Compound; Space group; Theory; K0 [GPa]; experiment
OsIr; Pmma; r2SCAN; 407; -
Na4Li8Sn3P; Pm-3m; r2SCAN; 29; -
scandium(III) sulfide; C2/m; r2SCAN; 61; -
Ag3In8Ga; P422; r2SCAN; 56; -
Mn2Si; P63/mmc; r2SCAN; 153; -
Lu9Cr3Sb4O28; P2; r²SCAN+U; 185; -
magnesite (MgCO3); R-3c; r²SCAN+rVV10; 122; bulk modulus 114 GPa (Voigt-Reuss-Hill average of ultrasonic constants)
Na2CdF4; Fd-3m; r2SCAN; 53; -
MnNi7; Fm-3m; r2SCAN; 205; -
LiRu7N2; R3m; r2SCAN; 268; -
NaAgSnS3; Cc; r2SCAN; 38; -
Ra6Pt2TlBi; Pmc21; r²SCAN+rVV10; 25; -
SrSn2Bi2; R-3m; r²SCAN+rVV10; 38; -
La3YCr4O16; P-4; r²SCAN+U; 139; -
Li2PdH3; C2/m; r2SCAN; 53; -
Cu2ScGaO4; P-3m1; r²SCAN+U; 156; -
KBiTe2; R-3m; r²SCAN+rVV10; 30; -
Na6WNiAs4; I222; r²SCAN+rVV10; 34; -
Hg4MoO5; P2/c; r²SCAN+rVV10; 39; -
Ti8O13; R-3; r²SCAN+U; 162; -
Ca2LaTi3N6; Pmmn; r2SCAN; 147; -
MgAgGa; Pnma; r2SCAN; 70; -
Ag3VTe4; P-43m; r²SCAN+rVV10; 22; -
Li3Ag2F4; R-3m; r2SCAN; 85; -